When tetragonal platinum monosulfide is calculated with vdW-DF3-opt1, the volume is 19 Å³/atom. Experiment gives it a volume of 18.36 Å³/atom (diffraction).
When trigonal AgBiGe in P3m1, no. 156 is calculated with PBEsol, the volume is 23 Å³/atom.